We ran HSEsol on HfMoS3Te (space group P3m1) (+1.6% (0001) biaxial strain) and found that its mean density of states in a window of roughly ±0.2 eV centred on E_F is 0.241 states/eV per atom.
When CeZrPd2Sb2 (space group C2/m) (-3% strain applied along the [11-20] axis) is calculated with SevenNet-l3i5 (machine-learned potential), the highest phonon frequency at q = 0 for the cell used in the calculation is 182.5 1/cm, the E_strain is 5.936 meV per atom and the tension-positive uniaxial stress is -2.779 GPa.
We ran GGA-PBEsol on Ge2P2Te5 (space group P-3m1) and found that its calculated VBM–CBM gap is 0.2 eV.
When NaNbO3 (space group P4mm) is calculated with sX-LDA, the calculated direct gap E_g,dir is 3.984 eV. As measured, NaNbO3 (Pbcm) has a smallest direct gap of 4.45 eV (295 K, spectroscopic ellipsometry).
We ran r²SCAN on Cs2NaIrCl6 (space group Fm-3m) and found that its lowest ω_opt(Γ) (< 0 if imaginary) is 53.49 1/cm, its relative permittivity ε_r (electronic contribution, averaged over directions) is 3.074, its polarization-averaged long-wavelength refractive index is 1.753 and its birefringence n_∥ − n_⊥ relative to the optic axis is 0.000.
We ran SevenNet-0 (machine-learned potential) on Cd5HgSe4Te2 (space group P3m1) and found that its E_f is -0.5 eV/atom.
We ran r²SCAN on CuMn2InS4 (space group I-42m) and found that its maximum site-projected spin moment is 4.248 μB.
When V4MoAl (space group P4/mmm) is calculated with LDA, the V/N is 13 Å³ per atom.